DFT results

Stillinger-Weber (force field) run on Cd2Zn3S4Se (space group Imm2) finished: shear modulus (Hill average) = 31.90 GPa, Young's modulus (Hill average) = 83.58 GPa, Poisson's ratio (Hill average) = 0.310, longitudinal speed of sound in a polycrystal = 4.973 km/s, transverse speed of sound in a polycrystal = 2.609 km/s, elastic Debye temperature = 308.8 K
r²SCAN+D4 run on Bi3O4I (space group P4/mmm) finished: volume = 19.1 Å³ per atom
PET-MAD-S 1.6+D3(BJ) (machine-learned potential) run on ordered In0.6Al0.4P (space group Imm2) finished: shear modulus (Hill average) = 36.14 GPa, Young's modulus (Hill average) = 92.92 GPa, Poisson's ratio (Hill average) = 0.285, Vickers hardness (empirical estimate) = 5.457 GPa, longitudinal speed of sound in a polycrystal = 5.507 km/s, transverse speed of sound in a polycrystal = 3.017 km/s
MACE-MPA-0 (machine-learned potential) run on MnGaSn (space group I4mm) (remark: not the ground state; doubtful: it relaxed to a cell whose proportions differ from the given one's by over 8%) finished: volume = 18.7 Å³ per atom
TM run on In6Al2O (space group Fm-3m) finished: calculated band gap = 0.00 eV
DD-r²SCANH run on K2RbSc3Te6 (space group Cm) finished: calculated band gap = 1.99 eV
r²SCAN run on Na2LaBiSe4 (space group P2/m) finished: mean distance from Se to its 6 nearest neighbours = 3.028 Å
GGA-PBEsol run on YCrF6 (space group R-3), (0001) in-plane biaxial strain of -4.5% finished: magnetic moment = 0.38 μB per atom
r²SCAN run on BeZnS2 (space group Pmc21) finished: hole mass (harmonic mean over directions) = 0.603 m_e
DFT-LDA run on La3In2 (space group I4/mmm) finished: formation energy = -0.41 eV per atom
GGA-PBEsol run on AgICl6 (space group Fm-3m) finished: lowest optical phonon at the zone centre (negative if imaginary) = -40.96 cm⁻¹
GGA-PBEsol run on CsVSe2 (space group C2/c) finished: lowest optical phonon at the zone centre (negative if imaginary) = 38.51 cm⁻¹
GGA-PBEsol run on Li3BiTe4 (space group Cmmm) finished: formation energy = -0.54 eV per atom
rev-vdW-DF2 run on beta-GaS (space group P63/mmc), uniaxial strain ε = -2.25% along [0001] finished: calculated smallest direct gap = 1.179 eV; vs expt.: unstrained GaS (P63/mmc): smallest direct gap 2.92 eV (modulated reflectance at room temperature)
DD-RSH-CAM run on WSnO4 (space group Pnna), (100) in-plane biaxial strain of +2.25% (remark: doubtful: the cell may not be fully relaxed) finished: calculated band gap = 2.90 eV; vs expt.: unstrained WSnO4 (α (orthorhombic), Pnna): band gap 1.7 eV (indirect, approximate)
MN12-SX run on GeO2 (space group I-4m2) finished: calculated band gap = 5.63 eV; vs expt.: GeO2 (rutile, P42/mnm): band gap 4.68 eV